Crystal; Symmetry; Case; Theory; Calculated bandgap energy [eV]; observed
Bi2Te3; Pnma; nanosheet, 1 layer thick; r²SCAN+D3(BJ); 1.34; Bi2Te3 (rhombohedral tetradymite, R-3m): band gap 0.14 eV (film, 10 layers, 300 K, ARPES)
PdBaO3(11-20) surface; P6_3mc; 8.5 Å thick; DFT (r2SCAN); 1.27; -
AlAuMgCa(001) surface; C2/m; 7.6 Å thick; HSE12s; 0.00; -
GaInAu3Sb; -; (100)-cut slab, with a thickness of about 8 Å, orientation given in the ordered crystal's own axes; DFT (PBEsol); 0.00; -
Cu5Pt6Sb; -; (001)-cut slab, around 12 Å in thickness, indices relative to the ordered structure's axes, outermost Cu exchanged for Au; hybrid DFT (HSE06); 0.00; -
NiCoV; Imm2; -; DFT (r2SCAN); 0.00; -
AuRuTa(110) surface; I4mm; 11.7 Å thick; r²SCAN+rVV10+SOC; 0.00; -
Zn4AuCdCa2; Pm; -; AM05; 0.00; -
Ni3Pt(100) surface; I4/mmm; 3.6 Å thick; hybrid DFT (HSE06); 0.00; -
ScFe4P2; P42/mnm; -; HISS; 0.00; -
AlInS2(100) surface; I4/mcm; 11.7 Å thick; hybrid DFT (HSE06); 0.37; -
CaSrGe; P4/nmm; -; hybrid DFT (HSE06); 0.88; -
Ni5VAs; P4/mmm; -; hybrid DFT (HSE06); 0.00; -
AlGaRh2Ta2; Amm2; -; HISS; 0.00; -
V2RhGa; I4/mmm; (100) surface, 10.3 Å film; hybrid DFT (HSE06); 0.00; -
Nb4B7C; P-6m2; -; HISS; 0.00; -
MgCaSrP2(110) surface; Cmc2_1; 8.2 Å thick; rev-vdW-DF2; 0.85; -
ScInAl; P-6m2; (11-20) surface, 7.0 Å film; hybrid DFT (HSE06); 0.00; -
Rh2Sc3(0001) surface; P-3m1; 5.5 Å thick; hybrid DFT (HSE06); 0.00; -
Pt5TiMg4(110) surface; P4/mmm; 4.1 Å thick; DFT (r2SCAN); 0.00; -
Ag5SF4; I4/m; -; hybrid DFT (HSE06); 0.00; -
PdMnNb2(110) surface; P4/mmm; 4.1 Å thick; hybrid DFT (HSE06); 0.00; -
Sn2Al2Ba3; -; (100)-cut slab, ca. 11 Å thick, outermost aluminum exchanged for gallium; hybrid DFT (HSE06); 0.00; -
CoRh4PtNi2; Cm; -; hybrid DFT (HSE06); 0.00; -
MgY3Pd2CuAl2; Amm2; (110) surface, 3.8 Å film; HSEsol; 0.00; -
MgHg4Te5; R3m; (010) surface, 4.6 Å film; AM05; 1.90; -
SnS; I4/m; (100) surface, 11.1 Å film; hybrid DFT (HSE06); 1.92; bulk SnS (orthorhombic (GeS-type, Pnma)): band gap 1.16 eV (single crystal, 20 K, x-polarised optical absorption)
Pd3PtGe2; C2/c; -; HSEsol; 0.00; -
CrRb2Cl4; I4/mmm; -; PBEsol+U; 0.00; -
orthorhombic AlLuO3(001) surface; -; 5.1 Å thick; DFT (r2SCAN); 3.98; -
Ga5PSb4(100) surface; Imm2; 4.2 Å thick; sX-LDA; 1.47; -
Bi5Se8; F-43m; (001) surface, 17.9 Å film; DFT (r2SCAN); 0.00; -